First-principles data

| Compound | Space group | expt. | Method | r2SCAN band gap with spin-orbit coupling [eV] |
|---|---|---|---|---|
| α-strontium cyanamide | - | - | r²SCAN + spin-orbit coupling | 4.01 |
| monoclinic arsenic telluride | - | band gap = 0.43 eV | r²SCAN + spin-orbit coupling | 0.40 |
| LiAgCu₂Br₄ | I4̄2m | - | r²SCAN + spin-orbit coupling | 1.43 |
| CsAc(SO₄)₂ | P2₁/m | - | r²SCAN + spin-orbit coupling | 6.45 |